First-principles data

ordered Ta0.5Nb0.5O2 (Pmmm), [010] axis strained uniaxially by -2.4%; SevenNet-0 (machine-learned potential); cell volume per atom 12.0 Å^3/atom
TiWO5 (titanium tungsten oxide) (Amm2), under biaxial strain of -2.4% in the (001) plane; GGA-PBEsol; DOS within ~0.2 eV of EF 0.090 states/eV per atom; average in-plane stress (tensile positive) -12.46 GPa
alpha-cristobalite SiO2 (P41212); DFT-LDA; bulk modulus B0 22 GPa; vs experimental value: bulk modulus 11.5 GPa (α-cristobalite (cristobalite I))
intermetallic Ni3AgCu2Bi2 (Pmm2); PET-OMat-S (machine-learned potential); heat of formation 0.19 eV atom⁻¹
Mg2CdZn3O6 (magnesium cadmium zinc oxide) (P3m1), +2.4% equibiaxial strain in (11-20), other strain components zero; r2SCAN+D4; electron effective mass m* 0.26 m₀
ScB3N4 (Imm2), at 3 GPa; GFN1-xTB (tight binding); calculated band gap Eg 0.36 eV
alpha-elemental iron; AM05; cell volume per atom 10.8 Å^3/atom; vs experimental value: volume 11.64 Å³/atom (10 K, diffraction)
ordered HfSi0.5Ge0.5 (Pmmm); MACE-MPA-0 (machine-learned potential); softest optical mode frequency at q = 0 (negative if unstable) 44.47 cm-1
Mo6NiSe8 (R-3); MACE-MPA-0 (machine-learned potential); cell volume per atom 20.3 Å^3/atom
potassium lead tribromide (Pm-3m), at a pressure of 2 GPa; GGA-PBE; cell volume per atom 38.7 Å^3/atom
intermetallic BiPd (P63/mmc); rSCAN; DOS within ~0.2 eV of EF 0.434 states/eV per atom
CuSnAlAs2 (copper tin aluminum arsenide) (Pmmm); r²SCAN (remark: doubtful); DOS at EF 0.391 states/eV per atom